Calculated properties

| Compound | Space group | System | Method | Remark | Result | lab value |
|---|---|---|---|---|---|---|
| Cu6FeGeS8 | F-43m, cubic | - | DFT (PBEsol) | - | lattice constant a 10.36 angstrom; ρ_calc 4.577 g cm⁻³; average nearest-neighbor distance 2.225 angstrom; minimum first-shell distance around S 2.178 angstrom; distance from S to its farthest first-shell neighbor 2.267 angstrom | - |
| InLi2F3 | Immm, orthorhombic | P = 4.5 GPa | DFT (PBEsol) | - | lattice constant a 2.861 angstrom; lattice constant b 4.814 angstrom; c 9.890 angstrom; ρ_calc 4.527 g cm⁻³; average nearest-neighbor distance 1.972 angstrom; average nearest-neighbor distance at the 6-coordinate In site 2.548 angstrom | - |
| Bi2TiAlO6 | P4/mmm, tetragonal | P = 3 GPa | DFT (r2SCAN) | - | lattice constant a 3.847 angstrom; c 7.663 angstrom; ρ_calc 8.622 g cm⁻³; average nearest-neighbor distance 2.046 angstrom; minimum first-shell distance around Al 1.860 angstrom; distance from Al to its farthest first-shell neighbor 1.923 angstrom | - |
| CuCoNiO4 | Pnma, orthorhombic | - | PBE+U | - | lattice constant a 9.363 angstrom; lattice constant b 6.249 angstrom; c 5.074 angstrom | - |
| TaWCN | R3m, rhombohedral | - | DFT (PBEsol) | - | lattice constant a 3.118 angstrom; c 15.21 angstrom; ρ_calc 15.20 g cm⁻³; average nearest-neighbor distance 2.136 angstrom; minimum first-shell distance around C 2.079 angstrom; distance from C to its farthest first-shell neighbor 2.169 angstrom | - |
| SnSSe | C2/m | -0.75% uniaxial strain along [010] | PBE+D3(BJ) | - | lattice constant a 13.51 angstrom; lattice constant b 3.731 angstrom; c 6.503 angstrom; ρ_calc 5.300 g cm⁻³; average nearest-neighbor distance 2.630 angstrom; minimum first-shell distance around Se 2.710 angstrom | - |
| Sn6PbSi3 | Cm, monoclinic | -3% [100] uniaxial strain | DFT (r2SCAN) | - | lattice constant a 22.17 angstrom; lattice constant b 4.437 angstrom; c 6.344 angstrom; ρ_calc 5.531 g cm⁻³; average nearest-neighbor distance 2.577 angstrom; minimum first-shell distance around Pb 2.694 angstrom | - |
| ZnNi3O4 | R-3m, rhombohedral | - | DFT (PBEsol) | - | lattice constant a 5.891 angstrom; c 7.185 angstrom; ρ_calc 7.048 g cm⁻³; average nearest-neighbor distance 2.080 angstrom; minimum first-shell distance around Ni 2.080 angstrom; distance from Ni to its farthest first-shell neighbor 2.080 angstrom | - |
| FeCo2Pd | P4mm, tetragonal | - | DFT (PBE) | - | lattice constant a 2.640 angstrom; c 7.114 angstrom; ρ_calc 9.384 g cm⁻³; average nearest-neighbor distance 2.504 angstrom | - |
| Ni2GeSi | Pmn2_1, orthorhombic | under biaxial strain of +2% in the (001) plane | DFT (PBEsol) | - | lattice constant a 3.430 angstrom; lattice constant b 5.362 angstrom; c 5.524 angstrom; ρ_calc 7.130 g cm⁻³; average nearest-neighbor distance 2.310 angstrom; minimum first-shell distance around Si 2.265 angstrom | - |
| wurtzite CdS | P63mc | - | DFT (PBEsol) | - | lattice constant a 4.130 angstrom; c 6.721 angstrom; ρ_calc 4.833 g cm⁻³; average nearest-neighbor distance 2.525 angstrom; minimum first-shell distance around S 2.525 angstrom; distance from S to its farthest first-shell neighbor 2.530 angstrom | a = 4.135, c = 6.749 Å (wurtzite, 298 K), density 4.82 g/cm³ (300 K) |
| TiTaCr2N4 | P2/m, monoclinic | P = 2.5 GPa | DFT (PBE) | - | lattice constant a 5.268 angstrom; lattice constant b 3.044 angstrom; c 5.011 angstrom; ρ_calc 8.573 g cm⁻³; average nearest-neighbor distance 2.093 angstrom; average nearest-neighbor distance at the 6-coordinate Cr site 2.084 angstrom | - |
| Cd2Ga2O5 | P-3m1, trigonal | P = 6 GPa | rev-vdW-DF2 | - | lattice constant a 3.086 angstrom; c 12.22 angstrom; ρ_calc 7.321 g cm⁻³; average nearest-neighbor distance 2.112 angstrom; minimum first-shell distance around Ga 1.911 angstrom; distance from Ga to its farthest first-shell neighbor 1.911 angstrom | - |
| MgZnO2 | R3m, rhombohedral | P = 8 GPa | DFT (PBEsol) | - | lattice constant a 3.175 angstrom; c 30.94 angstrom; ρ_calc 4.488 g cm⁻³; average nearest-neighbor distance 1.937 angstrom; minimum first-shell distance around O 1.930 angstrom; distance from O to its farthest first-shell neighbor 1.947 angstrom | - |
| ScAlO3 | R32 | at 8 GPa | DFT (PBEsol) | - | lattice constant a 5.018 angstrom; c 13.36 angstrom; ρ_calc 4.102 g cm⁻³; average nearest-neighbor distance 1.932 angstrom | ScAlO3 (perovskite, Pnma) at ambient pressure: density 4.28 g/cm³ |
| TiTa2NbO8 | Immm, orthorhombic | P = 2 GPa | DFT (r2SCAN) | - | lattice constant a 5.897 angstrom; lattice constant b 6.785 angstrom; c 6.851 angstrom; ρ_calc 7.641 g cm⁻³; average nearest-neighbor distance 2.001 angstrom; minimum first-shell distance around O 1.991 angstrom | - |
| CoPd | P3m1, trigonal | +0.75% [1-100] uniaxial strain | DFT (PBEsol) | - | lattice constant a 2.658 angstrom; c 16.76 angstrom; ρ_calc 10.76 g cm⁻³; average nearest-neighbor distance 2.537 angstrom; minimum first-shell distance around Pd 2.574 angstrom; distance from Pd to its farthest first-shell neighbor 2.816 angstrom | - |
| VNbO4 | Cmmm, orthorhombic | +1.2% [100] uniaxial strain | DFT (PBEsol) | - | lattice constant a 6.647 angstrom; lattice constant b 6.666 angstrom; c 2.938 angstrom; ρ_calc 5.303 g cm⁻³; average nearest-neighbor distance 1.976 angstrom; minimum first-shell distance around Nb 2.003 angstrom | - |
| wurtzite indium(III) nitride | P6_3mc, hexagonal | - | DFT (PBEsol) | - | lattice constant a 3.539 angstrom; c 5.716 angstrom; ρ_calc 6.901 g cm⁻³; average nearest-neighbor distance 2.157 angstrom | a = 3.533, c = 5.693 Å (300 K), density 6.81 g/cm³ (298 K) |
| cobalt(II) chromate | Cmcm, orthorhombic | under biaxial strain of +2.4% in the (010) plane | DFT (PBE) | doubtful | lattice constant a 5.696 angstrom; lattice constant b 7.762 angstrom; c 6.288 angstrom; ρ_calc 4.180 g cm⁻³; average nearest-neighbor distance 1.725 angstrom; minimum first-shell distance around Cr 1.647 angstrom | CoCrO4 (Cmcm): a = 5.524, b = 8.308 Å (powder, X-ray diffraction, on the paper's own axes); unstrained CoCrO4 (phase not stated): density 4 g/cm³ (298 K) |
| WMoS2Se2 | P-6m2, hexagonal | under biaxial strain of -4.5% in the (0001) plane | PBE+D3(BJ) | - | lattice constant a 3.066 angstrom; c 12.67 angstrom; ρ_calc 8.079 g cm⁻³; average nearest-neighbor distance 2.443 angstrom; minimum first-shell distance around Se 2.495 angstrom; distance from Se to its farthest first-shell neighbor 2.495 angstrom | - |
| Sn3SiGe2 | Imm2, orthorhombic | under biaxial strain of +2% in the (001) plane | DFT (PBEsol) | - | lattice constant a 4.352 angstrom; lattice constant b 4.378 angstrom; c 17.95 angstrom; ρ_calc 5.142 g cm⁻³; average nearest-neighbor distance 2.606 angstrom; minimum first-shell distance around Si 2.517 angstrom | - |
| EuPdSn | Pnma, orthorhombic | - | PBE+U | - | lattice constant a 7.650 angstrom; lattice constant b 4.770 angstrom; c 8.130 angstrom | - |
| HfGeSi4O12 | C2, monoclinic | P = 3 GPa | DFT (PBEsol) | - | lattice constant a 8.847 angstrom; lattice constant b 4.719 angstrom; c 11.02 angstrom; ρ_calc 4.010 g cm⁻³; average nearest-neighbor distance 1.655 angstrom; minimum first-shell distance around O 1.620 angstrom | - |